{"formula": "tetragonal MgO (magnesium monoxide)", "sg": "I4/m", "experimental value": "MgO (rock-salt, Fm-3m): band gap 8.0 eV (approximate value)", "xc": "LDA", "theoretical minimum direct band gap [eV]": 3.422}
{"formula": "Rb4NaH5", "sg": "R-3m", "xc": "PBEsol", "elastic stiffness c33 [GPa]": 27.09, "elastic stiffness c44 [GPa]": 11.36, "isotropic Poisson ratio (VRH)": 0.266, "polycrystalline longitudinal elastic wave velocity v_l [km s⁻¹]": 2.992, "S-wave velocity of the polycrystalline material [km s⁻¹]": 1.689, "Debye temperature from elastic wave velocities [K]": 195.7}
{"formula": "monoclinic AuAsO₂", "sg": "P2₁/m", "case": "-1.6% biaxial strain in the (001) plane", "xc": "HSE06", "theoretical minimum direct band gap [eV]": 2.737}
{"formula": "orthorhombic Co₃Al₂Ge₂", "sg": "Immm", "case": "on the lattice of Co3Ga2Ge2", "xc": "r2SCAN", "minimum optical phonon frequency ω_min at the Γ point (imaginary modes negative) [1/cm]": 107.0}
{"formula": "tetragonal BeO (beryllium monoxide)", "sg": "I4/m", "case": "+4.5% biaxial strain in the (001) plane, other dimensions held", "experimental value": "unstrained BeO (wurtzite, P63mc): band gap 10.6 eV", "xc": "r2SCAN50", "theoretical electronic band gap [eV]": 10.94}
{"formula": "PtAuIn", "sg": "Imma", "xc": "PET-OMat-S (machine-learned potential)", "heat of formation [eV per atom]": -0.31}
{"formula": "rhombohedral KLuTe₂", "sg": "R-3m", "xc": "PET-OMAD-S+D3(BJ) (machine-learned potential)", "bulk modulus B_0 [GPa]": 36}
{"formula": "monoclinic BaSrTa₄O₁₂", "sg": "P2/m", "xc": "PBEsol", "theoretical electronic band gap [eV]": 3.12}
{"formula": "chalcopyrite copper indium ditelluride", "case": "+5.4% shear strain between [110] and [001]", "xc": "PBEsol", "strain-induced change in total energy [meV atom⁻¹]": 7.485, "shear stress component [GPa]": 1.515}
{"formula": "L12 Mn3Ge", "sg": "Pm-3m", "experimental value": "a = 3.802 Å (powder, X-ray Rietveld refinement)", "xc": "r2SCAN", "lattice parameter a [Å]": 3.784, "density [g/cc]": 7.279, "average nearest-neighbor distance ⟨d_NN⟩ [Å]": 2.675}
{"formula": "rhombohedral Sn₂SiGeSe₆", "sg": "R3", "xc": "HSE06", "remark": "doubtful: it includes the strain energy of another functional's geometry", "heat of formation [eV per atom]": -0.17}
{"formula": "rhombohedral MgZn₆Te₇", "sg": "R3m", "xc": "PET-OMat-S (machine-learned potential)", "bulk modulus B_0 [GPa]": 39}
{"formula": "orthorhombic Rb₃K₃OTe₂", "sg": "Fmm2", "xc": "r2SCAN", "mean electronic dielectric constant ε_∞": 3.830, "isotropically averaged refractive index n(λ → ∞)": 1.957}
{"formula": "triclinic GaPSSe₃", "sg": "P1", "xc": "PBEsol", "effective mass of electrons [m_e]": 0.65}
{"formula": "Ti2CoAl3", "sg": "R-3m", "case": "at 4 GPa", "xc": "LDA", "average DOS within approximately ±0.2 eV of the Fermi level [states/eV per atom]": 1.039}
{"formula": "tetragonal ordered Sr₀.₇₅Ca₀.₂₅H₂", "sg": "I4/mmm", "xc": "HSE12s", "bulk modulus B_0 [GPa]": 39}